First-principles data

According to r2SCAN, the (001) surface of RuNiGe2 (space group P21) (14.2 Å film) has a WF of 4.55 eV.
According to PBEsol, the (11-20) Sb<sub>2</sub>SiZn surface (space group R3m, #160) (10.7 Å thick film) has a WF of 4.58 eV.
According to optB88-vdW, a sheet of Se<sub>2</sub>Ta (space group P6<sub>3</sub>/mmc, #194) (1 layer thick) has a WF of 5.62 eV. Experiment gives Se2Ta (P63/mmc) a work function of 5.5 eV (film, 4 layers, in-situ ultraviolet photoemission).
According to PW91, the (001) NiRuSi<sub>2</sub> surface (space group P2<sub>1</sub>, #4) (9.1 Å thick film) has a WF of 4.45 eV.
According to PBEsol, the (0001) CrSn<sub>2</sub> surface (space group P6<sub>2</sub>22, #180) (9.9 Å thick film) has a WF of 4.17 eV.
According to LDA, the (110) rock-salt AlN surface (4.3 Å thick film) has a WF of 4.53 eV. Measurements on AlN (P63mc) find a work function of 4.7 eV.
According to r2SCAN, the (0001) PaPt<sub>3</sub> surface (space group P6<sub>3</sub>/mmc, #194) (5.0 Å thick film) has a WF of 4.77 eV.
At the r2SCAN level, a (0001) film of Fe<sub>3</sub>Sn (~8 Å thick, outermost Sn replaced by Si) shows a WF of 4.65 eV.
According to PBEsol, the (100) monoclinic CoGe surface (space group C2/m, #12) (17.0 Å thick film) has a WF of 4.57 eV.
At the LDA level, the (001) surface of ScGe (space group Cmcm) (5.6 Å film) shows a WF of 3.57 eV.
At the r2SCAN level, the (100) Cu<sub>5</sub>Ni surface (space group C2/m, #12) (8.2 Å thick film) shows a WF of 4.86 eV.
According to LDA, I substituting for Se in a sheet of HfSe<sub>2</sub> (biaxial ε<sub>∥</sub> = -0.8%, doping level 1 in 24) (remark: doubtful) has a WF of 5.30 eV.
At the r2SCAN level, a (11-20) film of CoPdNi (about 8 Å thick, with Pt for the outermost Pd) shows a WF of 4.70 eV.
At the r2SCAN level, the (11-20) surface of delta-WN (space group P-6m2) (9.9 Å film) shows a WF of 4.47 eV. In the lab, WN (phase not stated) shows a work function of 5 eV (capacitor top electrode material).
At the LDA+SOC level, a (11-20) film of HfSe (about 9 Å thick, with Te for the outermost Se) shows a WF of 3.92 eV.
According to LDA, the (11-20) surface of TiNiSi4 (space group R-3m) (7.3 Å film) has a WF of 4.69 eV.
At the PBEsol level, a (001) film of C<sub>2</sub>La (~13 Å thick, outermost C replaced by B) shows a WF of 5.75 eV.
According to optB88-vdW, a sheet of PtSeTe (space group P3m1, #156) (5L) (remark: doubtful) has a WF of 5.39 eV.
At the PBEsol level, the (001) surface of marcasite LiO2 (space group Pnnm) (3.9 Å film) shows a WF of 4.22 eV.
According to PBEsol+D3, a sheet of GeSSe (space group P3m1, #156) (2L) (remark: doubtful) has a WF of 6.00 eV.
According to r2SCAN, the (100) ordered Sc<sub>0.6</sub>In<sub>0.4</sub>N surface (space group C2/m, #12) (13.8 Å thick film) has a WF of 5.18 eV.
At the SCAN level, a 2D form of ReVS3Te (space group Pmn2_1) (2 layers) (remark: doubtful) shows a WF of 3.83 eV.
According to LDA, the (110) surface of ZrHfN2 (space group P4/mmm) (11.3 Å film) has a WF of 2.46 eV.
At the r2SCAN level, the (110) CaNSr surface (space group P2/m, #10) (6.3 Å thick film) shows a WF of 2.37 eV.